- beta-lithium aluminum hydride, substitutional Zn impurity at the Al site, Zn doping level: 25%: r2SCAN meta-GGA lattice constant c 10.63 angstrom, doped-site bond distance d_avg, averaged over the 4 nearest neighbours 1.654 angstrom
- tetragonal ReSTe (I-4m2), substitutional Pt impurity at the Re site, 1 of 8 replaced: r2SCAN meta-GGA lattice constant c 10.33 angstrom, doped-site bond distance d_avg, averaged over the 3 nearest neighbours 2.441 angstrom, volumetric strain based on volume per atom 3.673 %
- paramelaconite (Cu4O3), substitutional Be impurity at the Cu site (4-fold site), Be doping level: 12.5%: r2SCAN meta-GGA lattice constant c 9.766 angstrom, doped-site bond distance d_avg, averaged over the 4 nearest neighbours 1.835 angstrom, volumetric strain based on volume per atom -3.464 %
- monoclinic AgNCO (P2_1/m), substitutional Pd impurity at the Ag site, 1 of 8 replaced: rVV10 (remark: doubtful) lattice constant c 5.722 angstrom
- SrPdSi3 (I4mm), Sn substituting for Si (5-fold site), 1 in 27: r2SCAN meta-GGA (remark: doubtful: the k-mesh, or the interpolation on it, may be too coarse) lattice constant c 10.09 angstrom
- orthorhombic ordered LaPd2Ga1.5Al0.5 (C222): r2SCAN meta-GGA lattice constant c 10.06 angstrom
- rhombohedral ordered Ba0.5Sr0.5SeO4 (R-3), substitutional N impurity at the O site (4-fold site), N doping level: 3.12%: r2SCAN meta-GGA lattice constant c 22.37 angstrom, mean shortest interatomic distance from the doping site 1.737 angstrom, volumetric strain based on volume per atom -1.683 %
- trigonal Ti5V3Al2N6 (P3m1), substitutional Mn impurity at the vanadium site (site 1 of 3), Mn doping level: 16.7%: r2SCAN meta-GGA (remark: doubtful: the cells may be in different spin or electronic states, so their differences needn't come from the stated change) lattice constant c 23.12 angstrom, doped-site bond distance d_avg, averaged over the 6 nearest neighbours 2.177 angstrom, volumetric strain based on volume per atom 1.111 %
- Ca2Au3Bi (P6/mmm), Mg substituting for Ca (next to 8 Au, 4 Bi and 2 Ca), 25% Mg: r2SCAN meta-GGA lattice constant c 3.514 angstrom
- trigonal NaInTiF6 (P312), substitutional Cl impurity at the F site, 1 of 18 replaced: HSE06 hybrid DFT (remark: doubtful: two programs disagree under PBEsol) lattice constant c 5.882 angstrom, volumetric strain based on volume per atom 3.967 %
- CaPtF6 (R-3): r2SCAN meta-GGA lattice constant c 14.87 angstrom [observed: a = 5.24, c = 14.78 Å (diffraction)]
- Te4O9 (R-3), Se substituting for O (site 2 of 3), 1 in 18: r2SCAN+D3(BJ) lattice constant c 15.31 angstrom, volumetric strain based on volume per atom 8.162 %
- scheelite calcium tungstate, substitutional Hf impurity at the Ca site, Hf doping level: 25%: r2SCAN meta-GGA (remark: doubtful: the run may have ended in a false, metastable or unconverged electronic or spin state) lattice constant c 10.95 angstrom, volumetric strain based on volume per atom -7.628 %
- rhombohedral lithium hexafluoroantimonate (R-3): r2SCAN meta-GGA lattice constant c 13.62 angstrom, density 3.964 g/cc, avg. NN distance r_NN 1.909 angstrom, minimum distance between any two atoms 1.894 angstrom [observed: a = 5.18, c = 13.6 Å (rhombohedral, single crystal, single-crystal X-ray diffraction)]
- tetragonal TiIrGa5 (P4/mmm), substitutional Sn impurity at the Ga site (11-fold site), 1 of 20 replaced: r2SCAN meta-GGA (remark: doubtful: the cells may differ in a second way, such as a distortion that only some of them made, so their differences needn't come from the stated change) lattice constant c 6.281 angstrom
- Bi2Si3O9 (P63/m), Se substituting for Bi, 1 in 4: r2SCAN meta-GGA (remark: doubtful) lattice constant c 9.593 angstrom